Cu | PET-OMat, Reuss's bound at 300 K, on a structure that the potential relaxed and DFT didn't | incompressibility 132 GPa [experimental value: bulk modulus = 140 GPa (293 K, soft)]
tetragonal GeO2 | BLYP, Reuss's bound, as under hydrostatic pressure | incompressibility 169 GPa [experimental value: bulk modulus = 258 GPa (argutite, isothermal)]
half-Heusler SnNiTi [F-43m] | HSEsol | incompressibility 152 GPa [experimental value: bulk modulus = 124.9 GPa]
rock-salt SnTe [Fm-3m] | B3LYP | incompressibility 37 GPa [experimental value: bulk modulus = 43.5 GPa (cubic, 300 K)]
pyrite-type PtSb2 | PBE0 | incompressibility 127 GPa
YAB (YAl3B4O12) [R32] | revTPSS, Reuss's bound, as under hydrostatic pressure | incompressibility 185 GPa
KCl | PET-OMAD, Reuss's bound at 300 K, on a structure that the potential relaxed and DFT didn't | incompressibility 15 GPa [experimental value: bulk modulus = 17.4 GPa (NaCl structure, 298 K, adiabatic)]
FeAl2O4 [Fd-3m] | rev-vdW-DF2 | incompressibility 192 GPa [experimental value: bulk modulus = 193.9 GPa (normal spinel, literature compression study)]
FeOCl [Pmmn] | rev-vdW-DF2, under hydrostatic pressure | incompressibility 28 GPa [experimental value: bulk modulus = 45 GPa (FeOCl type, 6 K, XRD equation of state)]
delafossite CoPdO2 [R-3m] | vdW-DF-cx | incompressibility 226 GPa [experimental value: bulk modulus = 224 GPa (delafossite, 3rd-order Birch-Murnaghan fit, high-pressure XRD)]
ZrGeO4 [I41/a] | r2SCAN+rVV10 | incompressibility 234 GPa [experimental value: bulk modulus = 238 GPa]
wolframite-type MgWO4 [P2/c] | BLYP | incompressibility 125 GPa [experimental value: bulk modulus = 160 GPa (wolframite, powder, high-pressure x-ray diffraction)]
Ni2LuB2C [I4/mmm] | PBE0 | incompressibility 201 GPa
rutile-type CoF2 | HSE06 | incompressibility 108 GPa [experimental value: bulk modulus = 104 GPa (at room temperature, by x-ray diffraction under pressure)]
cubic NiS2 | PBE+U | incompressibility 76 GPa [experimental value: bulk modulus = 109 GPa (vaesite, isothermal, linear P-V fit to 4 GPa, static compression)]
L12 ZrRh3 [Pm-3m] | SCAN | incompressibility 239 GPa
Cr2AlC MAX phase [P63/mmc] | MS2 | incompressibility 169 GPa [experimental value: bulk modulus = 138 GPa (sound velocities)]
Ti2InC [P63/mmc] | revTPSS | incompressibility 140 GPa [experimental value: bulk modulus = 148 GPa (211 MAX phase, hexagonal, powder, 300 K, high-pressure synchrotron XRD in DAC)]
SrGeO3 [Pm-3m], on the r2SCAN structure | RPA | incompressibility 209 GPa [experimental value: bulk modulus = 203 GPa (powder, synchrotron X-ray diffraction at 22-55 GPa)]
geikielite (TiMgO3) | PET-OMat, Reuss's bound at 300 K, on a structure that the potential relaxed and DFT didn't | incompressibility 149 GPa [experimental value: bulk modulus = 161 GPa (single crystal, high-pressure single-crystal X-ray diffraction)]
inverse spinel Fe2CoO4 [Imma] | B3LYP | incompressibility 183 GPa [experimental value: Fe2CoO4 (Fd-3m): bulk modulus = 185.7 GPa]
EuO [Fm-3m] | B3LYP | incompressibility 89 GPa [experimental value: bulk modulus = 110 GPa]
CsCl-type TlBr [Pm-3m] | PBE | incompressibility 20 GPa [experimental value: bulk modulus = 22.4 GPa (adiabatic)]
MgCaSi2O6 diopside | PBE0 | incompressibility 109 GPa [experimental value: bulk modulus = 114 GPa (diopside, 298 K, isothermal)]
sperrylite (PtAs2) | AM05 | incompressibility 155 GPa [experimental value: bulk modulus = 224 GPa (cubic pyrite, powder, synchrotron X-ray diffraction in diamond anvil cell)]
beta-Ga2O3 [C2/m] | SCAN | incompressibility 185 GPa [experimental value: bulk modulus = 202 GPa (β)]
matlockite-type SrClF | LAK | incompressibility 60 GPa [experimental value: bulk modulus = 53.7 GPa]
AlScO3 perovskite [Pnma] | PBE0 | incompressibility 229 GPa [experimental value: bulk modulus = 218 GPa (isothermal equation of state from diffraction to 5.2 GPa)]
rutile MgF2 [P42/mnm] | r2SCAN, Reuss's bound at 300 K | incompressibility 99 GPa [experimental value: bulk modulus = 99.6 GPa (rutile, isothermal, converted from adiabatic, ultrasonic)]
CuAu-type IrNb | HSE06 | incompressibility 289 GPa [experimental value: bulk modulus = 301 GPa (CuAu type)]
Cr2GeC MAX phase [P63/mmc] | HSEsol | incompressibility 148 GPa [experimental value: bulk modulus = 169 GPa (anvil cell compression)]
tetragonal WSi2 [I4/mmm] | AM05 | incompressibility 240 GPa [experimental value: bulk modulus = 222 GPa]